Relaxed structures from a DFT study of Co on Cu's site in Cu2O (Pn-3m)

They can include metastable forms and reference structures, such as a clean host or a free molecule. Learned potentials proposed many of the starting structures, and made any amorphous part.

A periodic cell (CoCu35O18, charge +2), relaxed in r2SCAN:
54
Lattice="0 -4.2466 -8.4931 -8.4931 0 4.2466 -4.2466 8.4931 0" pbc="T T T"
O -3.213 1.076 -7.473
Cu -4.249 2.238 -6.497
Cu -6.261 4.236 -6.493
Cu -4.239 -2.149 -6.421
Cu -2.145 0.018 -6.408
O -1.068 -1.057 -5.366
O -5.302 -1.095 -5.343
O -9.55 3.224 -5.27
O -5.269 3.219 -5.323
Cu -6.386 -2.168 -4.294
Cu -4.253 -0.022 -4.274
Cu -6.339 2.155 -4.265
Co -8.491 -4.243 -4.247
Cu -2.091 -2.085 -4.236
Cu -8.444 0.001 -4.233
Cu -10.723 2.248 -4.245
Cu -8.494 4.293 -4.207
Cu -4.223 4.263 -4.226
O -7.419 -3.223 -3.192
O -7.405 1.103 -3.194
O -3.203 1.06 -3.215
O -7.389 5.34 -3.174
Cu -8.477 -2.137 -2.154
Cu -4.244 -2.123 -2.124
Cu -6.378 -0.001 -2.139
Cu -2.131 0.032 -2.125
Cu -8.472 2.132 -2.107
Cu -4.262 2.116 -2.143
Cu -10.603 4.217 -2.125
Cu -6.356 4.249 -2.11
Cu -4.255 6.387 -2.095
O -5.346 -1.092 -1.075
O -5.327 3.146 -1.054
O -5.312 7.474 -1.057
O -9.531 3.188 -1.035
Cu -8.509 -0.015 -0.022
Cu -4.239 -0.046 -0.043
Cu -2.003 1.997 -0.002
Cu -10.614 2.124 -0.002
Cu -6.394 2.095 0.018
Cu -4.287 4.248 -0.016
Cu -8.479 4.269 0.022
Cu -10.642 6.332 -0.012
Cu -6.346 6.418 0.043
O -3.18 1.021 1.019
O -7.463 1.028 1.075
O -11.664 5.305 1.119
O -7.429 5.342 1.09
Cu -6.366 4.247 2.121
Cu -6.47 0.009 2.242
Cu -10.587 4.231 2.162
Cu -8.495 6.394 2.167
Cu -8.481 2.008 2.252
O -9.518 3.172 3.225

A periodic cell (CoCu35O18, charge +2, atomic moments summing to 2 μB), relaxed in r2SCAN:
54
Lattice="0 -4.2466 -8.4931 -8.4931 0 4.2466 -4.2466 8.4931 0" pbc="T T T"
O -3.204 1.071 -7.459
Cu -4.237 -2.14 -6.413
Cu -2.143 0.013 -6.394
Cu -4.245 2.171 -6.418
Cu -6.322 4.24 -6.436
O -5.295 -1.081 -5.341
O -1.072 -1.05 -5.342
O -9.545 3.215 -5.276
O -5.285 3.212 -5.319
Cu -6.367 -2.143 -4.285
Cu -2.113 -2.097 -4.252
Cu -4.244 -0.015 -4.269
Cu -6.347 2.146 -4.258
Cu -8.465 0.003 -4.231
Cu -10.656 2.182 -4.24
Cu -8.484 4.279 -4.212
Cu -4.224 4.257 -4.237
O -7.419 -3.193 -3.188
O -7.414 1.094 -3.192
O -3.196 1.061 -3.204
O -7.394 5.333 -3.17
Cu -8.503 -2.126 -2.142
Cu -4.245 -2.123 -2.124
Cu -6.377 0.005 -2.139
Cu -2.121 0.022 -2.13
Cu -8.473 2.134 -2.109
Cu -4.262 2.115 -2.139
Cu -10.611 4.225 -2.119
Cu -6.358 4.245 -2.11
Cu -4.226 6.375 -2.106
O -5.342 -1.085 -1.08
O -5.319 3.156 -1.056
O -5.311 7.442 -1.062
O -9.539 3.186 -1.044
Cu -8.507 -0.009 -0.01
Cu -4.249 -0.032 -0.04
Cu -10.614 2.124 -0.001
Cu -6.386 2.105 0.01
Cu -2.074 2.063 -0.01
Cu -4.267 4.245 -0.017
Cu -8.49 4.261 0.019
Cu -10.621 6.345 0.003
Cu -6.363 6.39 0.034
O -3.186 1.029 1.024
O -7.446 1.037 1.071
O -11.659 5.298 1.095
O -7.436 5.327 1.088
Cu -10.589 4.236 2.148
Cu -6.366 4.247 2.122
Cu -6.409 0.006 2.185
Cu -8.485 2.079 2.173
Cu -8.496 6.384 2.158
O -9.527 3.177 3.212
Co -8.489 0.002 4.245

A periodic cell (CoCu35O18, atomic moments summing to 2 μB), relaxed in r2SCAN:
54
Lattice="0 -4.2466 -8.4931 -8.4931 0 4.2466 -4.2466 8.4931 0" pbc="T T T"
O -3.177 1.06 -7.431
Cu -4.25 -2.124 -6.373
Cu -2.128 -0.007 -6.369
Cu -4.244 2.13 -6.376
Cu -6.36 4.241 -6.378
O -5.31 -1.062 -5.312
O -1.065 -1.067 -5.312
O -9.538 3.191 -5.31
O -5.303 3.184 -5.296
Cu -6.391 -2.15 -4.299
Cu -8.491 -0.002 -4.251
Co -8.488 -4.245 -4.247
Cu -2.122 -2.122 -4.246
Cu -4.244 -0.005 -4.245
Cu -10.615 2.135 -4.248
Cu -6.365 2.124 -4.238
Cu -4.239 4.248 -4.239
Cu -8.484 4.253 -4.24
O -7.428 -3.187 -3.184
O -7.434 1.061 -3.186
O -3.182 1.062 -3.186
O -7.42 5.314 -3.174
Cu -8.537 -2.148 -2.144
Cu -4.243 -2.122 -2.124
Cu -6.369 0.007 -2.126
Cu -2.099 0.047 -2.102
Cu -8.491 2.121 -2.121
Cu -4.244 2.125 -2.127
Cu -10.631 4.199 -2.148
Cu -6.365 4.24 -2.123
Cu -4.195 6.394 -2.106
O -5.312 -1.064 -1.075
O -9.552 3.184 -1.061
O -5.3 3.187 -1.063
O -5.299 7.436 -1.064
Cu -8.494 -0.001 -0.009
Cu -4.248 -0.004 -0.008
Cu -10.614 2.123 -0.001
Cu -6.368 2.124 -0.009
Cu -2.114 2.111 -0.001
Cu -4.242 4.249 0.002
Cu -8.49 4.254 -0.004
Cu -10.609 6.37 -0.004
Cu -6.34 6.4 0.048
O -7.429 1.062 1.047
O -3.193 1.057 1.062
O -11.667 5.315 1.061
O -7.424 5.313 1.06
Cu -6.37 0.006 2.127
Cu -8.489 2.117 2.126
Cu -6.368 4.249 2.121
Cu -10.604 4.255 2.119
Cu -8.483 6.373 2.124
O -9.555 3.188 3.18

A periodic cell (CoCu35O18, charge -2), relaxed in r2SCAN:
54
Lattice="0 -4.2466 -8.4931 -8.4931 0 4.2466 -4.2466 8.4931 0" pbc="T T T"
O -3.193 1.066 -7.449
Cu -4.243 -2.154 -6.421
Cu -2.178 -0.018 -6.392
Cu -4.196 2.258 -6.424
Cu -6.187 4.26 -6.436
O -5.301 -1.053 -5.39
O -1.15 -1.072 -5.299
O -9.489 3.166 -5.349
O -5.272 3.183 -5.217
Cu -6.466 -2.186 -4.468
Cu -8.511 0.011 -4.288
Cu -4.26 -0.046 -4.256
Cu -8.466 4.212 -4.253
Co -8.291 -4.125 -4.151
Cu -2.184 -2.122 -4.207
Cu -6.362 2.106 -4.222
Cu -2.139 2.057 -4.222
Cu -10.71 2.306 -4.216
Cu -4.249 4.289 -4.167
O -7.441 1.031 -3.192
O -3.196 0.989 -3.161
O -7.462 5.282 -3.147
O -7.289 -3.04 -3.045
Cu -8.568 -2.134 -2.116
Cu -6.362 -0.001 -2.118
Cu -2.022 0.075 -2.066
Cu -8.503 2.073 -2.109
Cu -4.24 2.088 -2.128
Cu -10.672 4.109 -2.137
Cu -6.369 4.233 -2.11
Cu -8.494 6.358 -2.091
Cu -4.216 6.514 -2.015
O -5.295 -1.055 -1.052
O -5.285 3.172 -1.078
O -9.562 3.113 -1.027
O -5.226 7.586 -0.927
Cu -8.54 -0.017 -0.017
Cu -4.234 0.01 0.014
Cu -1.951 2.04 0.023
Cu -6.361 2.095 -0.04
Cu -8.492 4.233 -0.034
Cu -4.249 4.261 -0.016
Cu -10.613 6.413 0.04
Cu -6.238 6.447 0.087
O -7.436 1.042 0.998
O -7.403 5.323 0.978
O -3.137 1.038 1.061
O -11.718 5.415 1.119
Cu -10.642 4.315 2.119
Cu -6.367 4.252 2.053
Cu -8.459 6.363 2.068
Cu -8.455 2.051 2.197
Cu -6.449 0.054 2.257
O -9.574 3.227 3.12

A periodic cell (CoCu35O18, charge -2, atomic moments summing to 2 μB), relaxed in r2SCAN:
54
Lattice="0 -4.2466 -8.4931 -8.4931 0 4.2466 -4.2466 8.4931 0" pbc="T T T"
O -3.163 1.084 -7.418
Cu -4.231 -2.113 -6.369
Cu -2.12 -0.006 -6.366
Cu -4.239 2.151 -6.375
Cu -6.336 4.237 -6.376
O -5.3 -1.052 -5.318
O -1.066 -1.09 -5.317
O -9.544 3.204 -5.323
O -5.299 3.182 -5.277
Cu -6.397 -2.159 -4.336
Cu -8.502 -0.016 -4.275
Cu -10.611 2.144 -4.258
Co -8.488 -4.245 -4.247
Cu -2.133 -2.128 -4.237
Cu -4.241 -0.017 -4.228
Cu -6.382 2.122 -4.232
Cu -2.124 2.122 -4.246
Cu -8.491 4.251 -4.238
Cu -4.243 4.259 -4.226
O -7.417 -3.188 -3.194
O -7.459 1.045 -3.198
O -3.184 1.064 -3.181
O -7.429 5.301 -3.165
Cu -8.53 -2.164 -2.148
Cu -4.246 -2.122 -2.123
Cu -6.369 0.023 -2.127
Cu -2.107 0.034 -2.108
Cu -8.496 2.117 -2.124
Cu -4.242 2.13 -2.122
Cu -10.623 4.215 -2.137
Cu -6.366 4.225 -2.12
Cu -4.199 6.409 -2.106
O -5.303 -1.048 -1.08
O -9.553 3.179 -1.062
O -5.308 7.435 -1.057
O -5.278 3.204 -1.049
Cu -8.489 -0.016 -0.027
Cu -4.243 0.002 -0.003
Cu -6.353 2.125 -0.016
Cu -2.114 2.102 0.006
Cu -8.496 4.263 -0.019
Cu -4.231 4.265 0.023
Cu -10.597 6.376 -0.011
Cu -6.335 6.409 0.082
O -7.432 1.059 1.025
O -3.183 1.048 1.077
O -11.665 5.334 1.063
O -7.436 5.306 1.063
Cu -6.391 0.011 2.127
Cu -8.49 2.091 2.122
Cu -6.37 4.25 2.121
Cu -10.614 4.253 2.117
Cu -8.501 6.364 2.12
O -9.565 3.163 3.163

A periodic cell (CoCu35O18, charge -1, atomic moments summing to 1.1 μB), relaxed in r2SCAN:
54
Lattice="0 -4.2466 -8.4931 -8.4931 0 4.2466 -4.2466 8.4931 0" pbc="T T T"
O -3.17 1.067 -7.421
Cu -4.237 -2.118 -6.374
Cu -2.116 -0.014 -6.372
Cu -4.239 2.162 -6.391
Cu -6.327 4.234 -6.392
O -5.296 -1.051 -5.318
O -1.056 -1.089 -5.323
O -9.549 3.199 -5.317
O -5.3 3.181 -5.278
Cu -6.398 -2.153 -4.342
Cu -8.502 -0.008 -4.258
Co -8.487 -4.245 -4.248
Cu -2.122 -2.123 -4.243
Cu -4.239 0 -4.237
Cu -6.374 2.116 -4.233
Cu -10.629 2.152 -4.249
Cu -8.486 4.247 -4.247
Cu -4.238 4.26 -4.233
O -7.412 -3.189 -3.206
O -7.441 1.042 -3.185
O -3.177 1.067 -3.178
O -7.432 5.313 -3.179
Cu -8.528 -2.183 -2.144
Cu -4.244 -2.122 -2.124
Cu -6.362 0.006 -2.121
Cu -2.085 0.046 -2.111
Cu -8.494 2.113 -2.123
Cu -4.241 2.134 -2.125
Cu -10.646 4.2 -2.137
Cu -6.372 4.242 -2.128
Cu -4.201 6.43 -2.107
O -5.301 -1.062 -1.069
O -9.556 3.179 -1.068
O -5.293 3.206 -1.064
O -5.315 7.436 -1.044
Cu -8.494 -0.014 -0.017
Cu -4.247 0.002 -0.001
Cu -10.613 2.123 0
Cu -6.359 2.132 -0.016
Cu -2.102 2.095 0
Cu -8.494 4.249 -0.011
Cu -4.232 4.256 0.008
Cu -10.61 6.371 -0.008
Cu -6.335 6.403 0.091
O -7.432 1.065 1.028
O -3.183 1.05 1.07
O -11.675 5.335 1.072
O -7.439 5.303 1.067
Cu -6.403 0.014 2.142
Cu -8.491 2.085 2.143
Cu -6.367 4.249 2.121
Cu -10.616 4.26 2.123
Cu -8.498 6.367 2.125
O -9.561 3.179 3.171

A periodic cell (CoCu35O18, charge +1, atomic moments summing to 3.1 μB), relaxed in r2SCAN:
54
Lattice="0 -4.2466 -8.4931 -8.4931 0 4.2466 -4.2466 8.4931 0" pbc="T T T"
O -3.206 1.078 -7.466
Cu -4.246 -2.144 -6.413
Cu -2.149 0.014 -6.402
Cu -4.252 2.164 -6.416
Cu -6.322 4.246 -6.431
O -1.08 -1.049 -5.352
O -5.309 -1.092 -5.338
O -9.539 3.22 -5.274
O -5.282 3.218 -5.318
Cu -6.375 -2.15 -4.273
Cu -4.258 -0.016 -4.273
Cu -6.351 2.155 -4.26
Cu -2.109 -2.096 -4.248
Cu -8.466 0.005 -4.234
Cu -10.66 2.189 -4.246
Cu -8.48 4.281 -4.203
Cu -4.218 4.255 -4.231
O -7.422 -3.206 -3.177
O -7.419 1.099 -3.198
O -3.205 1.06 -3.215
O -7.385 5.333 -3.161
Cu -8.52 -2.14 -2.145
Cu -4.245 -2.122 -2.124
Cu -6.385 0.007 -2.144
Cu -2.133 0.017 -2.143
Cu -8.475 2.132 -2.106
Cu -4.258 2.117 -2.141
Cu -10.601 4.23 -2.106
Cu -6.348 4.243 -2.105
Cu -4.209 6.388 -2.106
O -5.348 -1.083 -1.088
O -5.316 3.149 -1.05
O -5.309 7.452 -1.075
O -9.529 3.188 -1.033
Cu -8.514 -0.008 -0.018
Cu -4.252 -0.033 -0.046
Cu -10.613 2.124 -0.001
Cu -6.384 2.093 0.012
Cu -2.072 2.058 -0.003
Cu -4.267 4.242 -0.014
Cu -8.474 4.264 0.024
Cu -10.623 6.344 -0.003
Cu -6.358 6.397 0.021
O -3.192 1.027 1.025
O -7.45 1.029 1.071
O -11.65 5.297 1.101
O -7.422 5.34 1.087
Cu -6.367 4.247 2.122
Cu -6.41 0.001 2.184
Cu -8.481 2.083 2.169
Cu -10.582 4.234 2.152
Cu -8.485 6.39 2.162
O -9.527 3.17 3.217
Co -8.489 0 4.244

A periodic cell (CoCu79O40, atomic moments summing to 2 μB), relaxed in r2SCAN:
120
Lattice="4.2466 8.4931 8.4931 8.4931 -4.2466 8.4931 4.2466 8.4931 -8.4931" pbc="T T T"
Cu 6.371 6.365 -4.245
Cu 4.246 8.493 -4.242
Cu 6.369 10.617 -4.247
O 5.309 5.307 -3.181
O 5.309 9.558 -3.186
Cu 2.121 4.242 -2.129
Cu 6.373 4.244 -2.124
Cu 4.246 6.368 -2.12
Cu 8.491 6.375 -2.122
Cu 6.369 8.495 -2.123
Cu 8.493 10.62 -2.125
Cu 6.377 12.747 -2.119
O 3.183 3.178 -1.07
O 7.427 7.432 -1.059
O 7.436 11.684 -1.06
Co 0.002 0.001 0.001
Cu 2.103 2.099 -0.042
Cu 6.371 2.123 -0.001
Cu 4.24 4.24 -0.004
Cu 8.489 4.247 0.001
Cu 6.365 6.367 0
Cu 10.62 6.361 -0.001
Cu 4.247 8.493 -0.001
Cu 8.492 8.492 0
Cu 6.373 10.62 -0.001
Cu 8.5 12.739 0.004
O 1.06 1.057 1.062
O 5.307 1.065 1.062
O 5.302 5.302 1.056
O 9.544 5.308 1.064
O 5.31 9.556 1.057
O 9.555 9.553 1.059
O 9.563 13.794 1.065
Cu 2.108 -0.038 2.108
Cu 4.241 2.122 2.121
Cu 8.494 2.126 2.129
Cu 2.119 4.239 2.118
Cu 6.365 4.245 2.121
Cu 10.624 4.242 2.115
Cu 4.245 6.365 2.121
Cu 8.486 6.369 2.124
Cu 12.703 6.352 2.107
Cu 6.371 8.495 2.12
Cu 10.614 8.491 2.123
Cu 8.498 10.616 2.121
Cu 6.375 12.744 2.128
Cu 10.624 12.734 2.125
Cu 8.496 14.87 2.116
O 3.186 -1.07 3.183
O 3.181 3.184 3.183
O 7.427 3.187 3.186
O 11.678 3.182 3.196
O 7.43 7.436 3.186
O 11.677 7.433 3.186
O 7.438 11.679 3.183
O 11.688 11.677 3.189
Cu 4.242 -0.001 4.242
Cu 8.491 -0.002 4.246
Cu 6.367 2.124 4.247
Cu 4.245 4.246 4.246
Cu 8.494 4.246 4.245
Cu 6.373 6.37 4.246
Cu 10.615 6.37 4.247
Cu 4.249 8.493 4.241
Cu 8.494 8.494 4.247
Cu 12.743 8.493 4.246
Cu 6.372 10.617 4.239
Cu 10.622 10.616 4.245
Cu 8.496 12.741 4.246
Cu 10.615 2.122 4.253
Cu 12.747 12.74 4.25
O 5.301 1.063 5.303
O 9.549 1.06 5.309
O 5.311 5.306 5.306
O 9.558 5.304 5.307
O 5.31 9.557 5.296
O 9.562 9.552 5.306
O 13.807 9.556 5.309
O 13.802 13.809 5.31
Cu 8.492 -2.132 6.376
Cu 6.364 0.005 6.366
Cu 8.49 2.123 6.371
Cu 6.375 4.248 6.369
Cu 10.618 4.244 6.372
Cu 4.285 6.386 6.386
Cu 8.504 6.371 6.369
Cu 12.744 6.374 6.372
Cu 6.366 8.497 6.376
Cu 10.625 8.494 6.371
Cu 8.496 10.614 6.362
Cu 12.749 10.618 6.371
Cu 14.881 12.777 6.385
O 7.425 -1.055 7.427
O 7.433 3.187 7.434
O 11.678 3.182 7.435
O 7.444 7.432 7.428
O 11.687 7.437 7.436
O 11.682 11.675 7.43
O 15.93 11.683 7.431
Cu 8.488 0 8.489
Cu 6.371 2.123 8.493
Cu 10.616 2.119 8.493
Cu 8.496 4.248 8.493
Cu 6.369 6.378 8.493
Cu 10.623 6.372 8.492
Cu 8.499 8.493 8.492
Cu 12.749 8.5 8.496
Cu 14.885 10.641 8.533
O 9.552 1.055 9.552
O 9.562 5.307 9.551
O 13.807 9.562 9.561
Cu 8.496 2.12 10.616
Cu 10.62 4.244 10.615
Cu 8.498 6.364 10.614
Cu 12.743 6.372 10.612
Cu 10.617 8.495 10.616
O 11.68 3.182 11.678
O 11.679 7.431 11.673
Cu 10.619 2.123 12.74
Cu 10.617 6.373 12.738

A periodic cell (CoCu79O40, charge +1, atomic moments summing to 3.1 μB), relaxed in r2SCAN:
120
Lattice="4.2466 8.4931 8.4931 8.4931 -4.2466 8.4931 4.2466 8.4931 -8.4931" pbc="T T T"
Cu 6.369 6.369 -4.244
Cu 4.257 8.505 -4.237
Cu 6.374 10.616 -4.241
O 5.291 5.313 -3.198
O 5.315 9.562 -3.173
Cu 6.352 4.243 -2.143
Cu 2.127 4.251 -2.128
Cu 4.239 6.376 -2.129
Cu 8.488 6.368 -2.129
Cu 6.377 8.494 -2.115
Cu 8.506 10.607 -2.122
Cu 6.371 12.737 -2.128
O 3.177 3.178 -1.065
O 7.436 7.425 -1.056
O 7.426 11.667 -1.073
Co 0.001 0 -0.001
Cu 2.116 2.103 -0.018
Cu 6.371 2.123 0
Cu 4.242 4.241 -0.004
Cu 8.479 4.228 -0.024
Cu 10.656 6.32 -0.002
Cu 6.369 6.362 -0.001
Cu 4.247 8.493 0
Cu 8.493 8.49 0.003
Cu 6.367 10.612 0.001
Cu 8.479 12.733 -0.014
O 9.549 5.283 1.036
O 9.532 13.811 1.04
O 1.062 1.044 1.064
O 5.326 1.071 1.087
O 5.31 5.296 1.058
O 5.312 9.547 1.066
O 9.552 9.555 1.06
Cu 2.131 -0.009 2.136
Cu 4.254 2.128 2.14
Cu 8.5 2.125 2.128
Cu 2.124 4.249 2.128
Cu 6.375 4.242 2.123
Cu 10.66 4.245 2.068
Cu 4.248 6.361 2.116
Cu 8.5 6.353 2.11
Cu 12.715 6.355 2.108
Cu 6.374 8.482 2.124
Cu 10.61 8.491 2.121
Cu 8.483 10.611 2.123
Cu 6.368 12.734 2.129
Cu 10.598 12.753 2.108
Cu 8.484 14.901 2.083
O 3.196 -1.063 3.199
O 3.183 3.188 3.19
O 7.44 3.188 3.188
O 11.692 3.208 3.18
O 7.443 7.419 3.178
O 11.672 7.425 3.179
O 7.418 11.664 3.192
O 11.654 11.687 3.172
Cu 10.628 2.137 4.236
Cu 6.378 6.365 4.241
Cu 8.491 8.488 4.243
Cu 12.736 8.491 4.241
Cu 10.604 10.617 4.237
Cu 8.48 12.738 4.239
Cu 12.725 12.74 4.233
Cu 4.262 -0.001 4.26
Cu 8.507 0.001 4.255
Cu 6.384 2.122 4.256
Cu 4.252 4.248 4.252
Cu 8.497 4.25 4.25
Cu 10.61 6.374 4.251
Cu 6.359 10.602 4.258
O 5.333 1.053 5.321
O 9.568 1.074 5.302
O 5.316 5.313 5.313
O 9.545 5.32 5.315
O 5.295 9.531 5.315
O 9.548 9.551 5.305
O 13.805 9.551 5.302
O 13.791 13.802 5.294
Cu 8.503 -2.162 6.411
Cu 6.389 -0.014 6.385
Cu 8.504 2.128 6.371
Cu 6.378 4.247 6.372
Cu 10.614 4.257 6.369
Cu 4.273 6.384 6.384
Cu 8.488 6.386 6.383
Cu 12.741 6.378 6.377
Cu 6.327 8.494 6.427
Cu 10.613 8.497 6.37
Cu 8.488 10.613 6.365
Cu 12.735 10.611 6.353
Cu 14.856 12.747 6.357
O 7.435 3.184 7.434
O 11.676 3.192 7.427
O 11.678 7.443 7.436
O 11.662 11.668 7.406
O 15.925 11.694 7.428
O 7.455 -1.071 7.454
O 7.439 7.455 7.457
Cu 8.508 0.006 8.507
Cu 6.37 2.123 8.493
Cu 10.62 2.127 8.493
Cu 8.494 4.249 8.491
Cu 6.331 6.418 8.495
Cu 10.619 6.377 8.495
Cu 8.51 8.511 8.517
Cu 12.746 8.498 8.497
Cu 14.872 10.635 8.51
O 9.552 5.314 9.55
O 9.561 1.072 9.566
O 13.811 9.561 9.559
Cu 8.482 2.132 10.615
Cu 10.611 4.245 10.608
Cu 8.5 6.371 10.623
Cu 12.749 6.363 10.623
Cu 10.636 8.496 10.636
O 11.673 3.177 11.667
O 11.696 7.426 11.692
Cu 10.613 2.123 12.734
Cu 12.731 4.234 12.732
Cu 10.618 6.37 12.737

A periodic cell (CoCu35O18, charge +1, net moment 3 μB), relaxed in HSE06:
54
Lattice="0 -4.2466 -8.4931 -8.4931 0 4.2466 -4.2466 8.4931 0" pbc="T T T"
O -3.209 1.085 -7.469
Cu -4.238 -2.143 -6.409
Cu -2.148 0.023 -6.399
Cu -4.248 2.165 -6.415
Cu -6.326 4.246 -6.424
O -5.301 -1.087 -5.342
O -1.084 -1.047 -5.347
O -9.55 3.222 -5.274
O -5.28 3.219 -5.329
Cu -6.358 -2.136 -4.262
Cu -2.114 -2.101 -4.251
Cu -4.255 -0.012 -4.274
Cu -6.348 2.155 -4.264
Cu -8.467 0.009 -4.235
Cu -10.653 2.182 -4.246
Cu -8.474 4.277 -4.211
Cu -4.219 4.256 -4.233
O -7.421 -3.201 -3.18
O -7.415 1.099 -3.198
O -3.204 1.064 -3.213
O -7.39 5.331 -3.163
Cu -8.504 -2.124 -2.133
Cu -4.243 -2.122 -2.125
Cu -6.381 0.008 -2.142
Cu -2.141 0.008 -2.149
Cu -8.472 2.133 -2.109
Cu -4.262 2.115 -2.139
Cu -10.592 4.24 -2.101
Cu -6.352 4.241 -2.107
Cu -4.227 6.372 -2.117
O -5.343 -1.081 -1.086
O -5.319 3.15 -1.05
O -5.31 7.449 -1.07
O -9.529 3.184 -1.035
Cu -8.513 -0.008 -0.016
Cu -4.258 -0.03 -0.039
Cu -10.613 2.124 -0.001
Cu -6.385 2.093 0.016
Cu -2.079 2.065 -0.003
Cu -4.266 4.239 -0.014
Cu -8.477 4.26 0.025
Cu -10.618 6.349 0.001
Cu -6.373 6.383 0.011
O -3.181 1.025 1.026
O -7.453 1.028 1.081
O -11.647 5.295 1.097
O -7.43 5.335 1.092
Cu -10.584 4.225 2.15
Cu -6.366 4.247 2.122
Cu -6.405 0.001 2.176
Cu -8.484 2.083 2.166
Cu -8.493 6.39 2.159
O -9.524 3.162 3.22
Co -8.489 0 4.245

A periodic cell (CoCu35O18, net moment 2 μB), relaxed in HSE06:
54
Lattice="0 -4.2466 -8.4931 -8.4931 0 4.2466 -4.2466 8.4931 0" pbc="T T T"
O -3.178 1.06 -7.429
Cu -4.25 -2.125 -6.374
Cu -2.127 -0.007 -6.37
Cu -4.243 2.129 -6.372
Cu -6.363 4.243 -6.374
O -5.308 -1.062 -5.314
O -1.066 -1.067 -5.309
O -9.54 3.19 -5.311
O -5.305 3.184 -5.296
Cu -6.381 -2.14 -4.282
Cu -8.493 0 -4.251
Co -8.488 -4.245 -4.247
Cu -2.125 -2.124 -4.246
Cu -4.245 -0.002 -4.247
Cu -10.613 2.131 -4.248
Cu -6.366 2.123 -4.238
Cu -4.241 4.248 -4.24
Cu -8.483 4.25 -4.244
O -7.43 -3.188 -3.186
O -7.433 1.059 -3.185
O -3.183 1.064 -3.186
O -7.425 5.311 -3.176
Cu -8.521 -2.139 -2.136
Cu -4.243 -2.122 -2.124
Cu -6.368 0.004 -2.126
Cu -2.108 0.031 -2.111
Cu -8.491 2.12 -2.122
Cu -4.243 2.126 -2.126
Cu -10.622 4.216 -2.138
Cu -6.365 4.244 -2.123
Cu -4.21 6.387 -2.114
O -5.308 -1.062 -1.073
O -9.551 3.181 -1.061
O -5.301 3.188 -1.064
O -5.299 7.437 -1.062
Cu -8.492 -0.001 -0.008
Cu -4.248 -0.002 -0.004
Cu -10.614 2.123 -0.001
Cu -6.367 2.124 -0.01
Cu -2.118 2.116 -0.001
Cu -8.489 4.25 -0.002
Cu -4.24 4.248 0.001
Cu -10.607 6.372 -0.004
Cu -6.35 6.389 0.032
O -7.427 1.063 1.047
O -3.191 1.058 1.063
O -11.666 5.315 1.059
O -7.426 5.312 1.062
Cu -6.368 0.005 2.124
Cu -8.489 2.118 2.123
Cu -6.367 4.248 2.121
Cu -10.606 4.255 2.12
Cu -8.482 6.374 2.124
O -9.554 3.188 3.179

A periodic cell (CoCu35O18, charge +2), relaxed in HSE06:
54
Lattice="0 -4.2466 -8.4931 -8.4931 0 4.2466 -4.2466 8.4931 0" pbc="T T T"
O -3.216 1.086 -7.482
Cu -4.244 2.214 -6.473
Cu -6.28 4.249 -6.47
Cu -4.236 -2.148 -6.418
Cu -2.146 0.023 -6.409
O -1.067 -1.061 -5.372
O -5.303 -1.097 -5.346
O -9.55 3.229 -5.265
O -5.267 3.226 -5.338
Cu -6.37 -2.154 -4.272
Cu -4.255 -0.019 -4.282
Cu -10.698 2.225 -4.251
Cu -6.336 2.162 -4.268
Cu -2.093 -2.088 -4.246
Cu -8.446 0.004 -4.232
Cu -8.481 4.291 -4.202
Cu -4.223 4.263 -4.222
O -7.425 -3.237 -3.206
O -7.402 1.103 -3.2
O -3.207 1.062 -3.218
O -7.383 5.345 -3.17
Cu -8.478 -2.141 -2.157
Cu -4.241 -2.121 -2.125
Cu -6.385 -0.002 -2.136
Cu -2.145 0.019 -2.133
Cu -8.468 2.131 -2.107
Cu -4.27 2.114 -2.146
Cu -10.596 4.219 -2.116
Cu -6.356 4.246 -2.107
Cu -4.245 6.398 -2.096
O -5.348 -1.098 -1.077
O -5.332 3.141 -1.05
O -9.526 3.186 -1.034
O -5.3 7.487 -1.041
Cu -8.513 -0.017 -0.025
Cu -4.253 -0.044 -0.041
Cu -2.039 2.023 -0.003
Cu -10.612 2.123 -0.004
Cu -6.397 2.087 0.027
Cu -4.283 4.239 -0.018
Cu -8.476 4.27 0.025
Cu -10.644 6.336 -0.002
Cu -6.365 6.415 0.022
O -3.178 1.017 1.017
O -7.468 1.018 1.091
O -11.665 5.304 1.124
O -7.426 5.348 1.091
Cu -6.368 4.246 2.12
Cu -6.437 0.007 2.22
Cu -8.489 2.028 2.23
Cu -10.585 4.221 2.16
Cu -8.496 6.391 2.169
O -9.515 3.161 3.235
Co -8.493 0.017 4.241

A periodic cell (CoCu35O18, charge -2), relaxed in HSE06 with forces of up to 0.12 eV/Å left:
54
Lattice="0 -4.2466 -8.4931 -8.4931 0 4.2466 -4.2466 8.4931 0" pbc="T T T"
O -3.166 1.048 -7.44
Cu -4.204 2.253 -6.453
Cu -6.187 4.249 -6.462
Cu -4.255 -2.14 -6.388
Cu -2.155 -0.024 -6.379
O -5.3 -1.038 -5.359
O -9.448 3.165 -5.356
O -1.13 -1.072 -5.279
O -5.278 3.167 -5.219
Cu -6.389 -2.138 -4.331
Cu -8.525 0.008 -4.296
Cu -4.254 0.003 -4.266
Cu -8.44 4.222 -4.266
Co -8.384 -4.145 -4.16
Cu -2.163 -2.135 -4.209
Cu -6.368 2.101 -4.22
Cu -2.129 2.074 -4.222
Cu -10.765 2.372 -4.231
Cu -4.238 4.27 -4.198
O -7.454 1.025 -3.204
O -3.197 1.025 -3.16
O -7.324 -3.077 -3.059
O -7.449 5.293 -3.143
Cu -8.555 -2.129 -2.106
Cu -6.389 -0.021 -2.134
Cu -8.507 2.078 -2.135
Cu -4.231 2.114 -2.114
Cu -10.609 4.188 -2.11
Cu -6.359 4.248 -2.107
Cu -8.511 6.368 -2.104
Cu -2.085 0.06 -2.049
Cu -4.182 6.484 -2.049
O -5.305 -1.038 -1.058
O -5.28 3.193 -1.07
O -9.551 3.113 -1.04
O -5.266 7.512 -1.002
Cu -8.519 -0.001 -0.024
Cu -4.255 0.015 0.028
Cu -1.937 1.995 0.018
Cu -6.352 2.112 -0.038
Cu -8.484 4.2 -0.014
Cu -4.202 4.233 -0.005
Cu -10.626 6.412 0.001
Cu -6.305 6.439 0.039
O -7.421 1.052 0.984
O -7.4 5.297 0.985
O -3.179 1.05 1.082
O -11.701 5.39 1.078
Cu -10.631 4.316 2.106
Cu -6.352 4.253 2.063
Cu -8.42 6.364 2.073
Cu -8.457 2.012 2.231
Cu -6.514 0.045 2.331
O -9.581 3.231 3.116
